{"compound": "rock-salt InP", "method": "GGA-PBE", "remark": "without LO-TO splitting", "top optical phonon [cm-1]": 153, "experiment": "InP (zincblende, F-43m): highest zone-centre phonon 308.2 cm⁻¹ (4.2 K, quoted from earlier work)"}
{"compound": "WMoSi", "space_group": "R3m", "method": "GGA-PBEsol", "remark": "without LO-TO splitting", "top optical phonon [cm-1]": 365}
{"compound": "wurtzite CdSe", "space_group": "P63mc", "method": "GGA-PBEsol", "remark": "without LO-TO splitting", "top optical phonon [cm-1]": 184}
{"compound": "LuN2", "space_group": "Fm-3m", "method": "PET-OMat-S (machine-learned potential)", "remark": "without LO-TO splitting", "top optical phonon [cm-1]": 396}